| crystal | symmetry | case | method | remark | result | measured |
|---|---|---|---|---|---|---|
| tetragonal RaCdSbF | P4/nmm, No. 129 | Se dopant on a Sb site (Se_Sb), site fraction 1/8 | rMS-RPBEl | doubtful: it includes the strain energy of another functional's geometry | substitution energy -0.6 eV | - |
| orthorhombic Mg₃S₂Se | Immm, No. 71 | (010) facet, film 7.9 angstroms in thickness | r²SCAN | - | electron affinity (EA) 2.6 eV | - |
| tetragonal ScRhPtIn | I-4m2, No. 119 | (100) facet, film 6.4 angstroms in thickness | PBEsol | - | vacuum work function 4.1 eV | - |
| tetragonal Sr₄In₃AuN₄ | I4mm, No. 107 | - | rMS-RPBEl | doubtful: it includes the strain energy of another functional's geometry | ΔHf -0.3 eV per atom | - |
| rhombohedral MgYPd₄Sn₂ | R-3m, No. 166 | (11-20) facet, film 11.5 angstroms in thickness | HSE06 | - | average DOS within approximately ±0.2 eV of the Fermi level 0.365 states/eV per atom | - |
| TiCoAgAl | P4mm | (110) surface, 16.1 Å film | rVV10 | doubtful: it includes the strain energy of another functional's geometry | surface energy per unit area 1.6 J/m2 | - |
| orthorhombic ordered NiGe₀.₂₅Si₀.₇₅ | Pmn2₁, No. 31 | - | LDA | doubtful: it includes the strain energy of another functional's geometry | ΔHf -0.5 eV per atom | - |
| delafossite LaCuO2 | R-3m | Cd substituting for La, 1 in 8 | PBEsol+U | - | calculated widest DOS gap near the Fermi level EF 2.479 eV; calculated ε(lowest unoccupied) − ε(highest occupied) 0.000 eV | - |
| tetragonal TiPt₈ | I4/mmm, No. 139 | - | r²SCAN | - | unit cell dimension a 8.351 Å; c-axis length 3.911 Å | a = 8.312, c = 3.897 Å (diffraction) |
| alpha-gallium oxide | - | (0001) facet, film 9.0 angstroms in thickness | r²SCAN | - | surface energy per unit area 1.3 J/m2 | - |
| La3AuGa3Ge2 | P-62m | (10-10) surface, 12.6 Å film | r²SCAN | - | surface energy per unit area 0.7 J/m2 | - |
| NaAlSe2 | I4/mcm | - | SevenNet-l3i5 (machine-learned potential) | - | V/N 24 Å³ per atom | NaAlSe2 (C2/c): volume 24.88 Å³/atom (diffraction) |
| rhombohedral lead zirconate (PbZrO₃) | R-3c, No. 167 | - | SCAN | - | median of the optical transition energies 6.401 eV | - |
| ScAlN2 | P4/nmm | (101) surface, 11.5 Å film | optB88-vdW | doubtful: it includes the strain energy of another functional's geometry | surface energy per unit area 2.9 J/m2 | - |
| tetragonal ZrNb₂N | P4/nmm, No. 129 | (100) facet, film 9.8 angstroms in thickness | LDA | doubtful: it includes the strain energy of another functional's geometry | surface energy per unit area 2.7 J/m2 | - |
| triclinic SrCaAg₂O₄ | P-1, No. 2 | - | r²SCAN | - | effective mass of electrons 0.35 m_e | - |